Calculated properties

Task: estimate the PBEsol+DMFT at 600 K with a fixed double counting, paramagnetic result for Y4FeGe8 (space group Pmm2).
Answer: charge gap of the paramagnetic DMFT solution 0.0 eV, DMFT mass enhancement 1.45, Sommerfeld coefficient γ per formula unit from DMFT 29.0 mJ/(mol K²), DMFT instantaneous local magnetic moment 1.887 Bohr magnetons and long-time local moment from DMFT 0.90 Bohr magnetons

Q: What does r2SCAN+U give for beta′-lithium nickel phosphate?
A: The largest atomic magnetic moment is 1.73 Bohr magnetons, the saturation magnetization is 0.00 T and the energy of the lowest non-ferromagnetic order relative to the ferromagnetic state is -7 meV per magnetic atom.
In experiments on LiNiPO4 (olivine, Pnma), the ordered moment is 2.2 μB (for Ni).

Q: What does spin-polarised G₀W₀@HSE06 give for dititanium trioxide (space group C2/c, monoclinic)?
A: The separation between the conduction band edge and the lowest unoccupied d level in G₀W₀ starting from HSE06 is 0.00 eV.

Task: estimate the HSE result for BaTeS3 (space group Pnma, orthorhombic).
Answer: theoretical minimum direct energy gap 2.91 eV

Task: estimate the r2SCANh result for CaPbZr2O6 (space group P1, triclinic).
Answer: theoretical minimum direct energy gap 4.63 eV, mass density 6.36 g/cm³ and formation energy with respect to competing phases 45 meV/atom

Task: estimate the r²SCAN result for Gd2AgTl (space group Fm-3m).
Answer: magnetization M 0.00 μB per atom

Task: estimate the r2SCAN+U result for TbFeO3 (space group Pnma).
Answer: bulk elastic modulus 196 GPa
In the lab, TbFeO3 (Pnma) shows a bulk modulus of 181 GPa (orthorhombic perovskite, powder, synchrotron XRD in diamond anvil cell).

Q: What does r2SCANh give for delafossite copper scandium oxide (space group R-3m, rhombohedral)?
A: The theoretical band gap is 3.28 eV.
When it is measured, the optical gap is 3.88 eV (3-layer polytype, powder, UV-vis absorption spectra).

Task: estimate the HSE result for CuGe2As3 (space group Cc, monoclinic).
Answer: theoretical minimum direct energy gap 0.12 eV

Q: What does derived from diffusion Monte Carlo on cohesion (with LDA's fixed nodes) and from the RPA on formation and cohesion (on r2SCAN's orbitals) give for MgBeSe2 (space group I-42d, tetragonal)?
A: The RPA underestimation of the cohesive energy is 0.18 eV per atom.

Task: estimate the r²SCAN result for half-Heusler ScPdSb (space group F-43m).
Answer: relative energy of the ZrBeSi-type structure 245 meV/atom

Task: estimate the r²SCAN result for Y3Ni(110) surface (space group Pnma, orthorhombic).
Answer: electron work function 3.30 eV